crystal & space group & system & theory & remark & result & measured \\
\hline
Al5GaP6 & P31m & +1.6% (0001) biaxial strain, out-of-plane dimension fixed & GGA-PBE & without LO-TO splitting & top optical phonon 408 cm⁻¹ & - \\
MgHgZn3Se5 & R3m & - & PET-MAD-S 1.6 (machine-learned potential) & - & energy of formation -0.84 eV per atom & - \\
NbTa5IrPt & Pmm2 & with the lattice vectors of NbMo5IrPt & vdW-DF-cx & - & calculated band gap 0.00 eV & - \\
HfWTi2O8 & Pmmm & - & GGA-PBEsol & - & longest distance from W to its first shell of neighbours 2.002 Å & - \\
ordered Ga0.5Al0.5Sb & Cm & - & revPBE+D3 & doubtful: it includes the strain energy of another functional's geometry & energy of formation -0.17 eV per atom & - \\
tantalum nitride (TaN) & P63/mmc & with the lattice vectors of ZrN & GGA-PBE & - & mean distance to the nearest neighbour 2.299 Å; mean distance from the Ta site to its 6 nearest neighbours 2.299 Å & - \\
Cs2CuAlI6 & Fm-3m & - & GGA-PBE & doubtful & density of states within about 0.2 eV of the Fermi level 0.132 states/eV per atom & - \\
cubic SRO & Pm-3m & - & GGA-PBE & - & density of states within about 0.2 eV of the Fermi level 0.497 states/eV per atom; spin polarisation near the Fermi level 1.30 %; largest spin moment on one atom 0.878 μB & SrRuO3 (Pnma): ordered moment 1.4 μB (for Ru, neutron powder diffraction) \\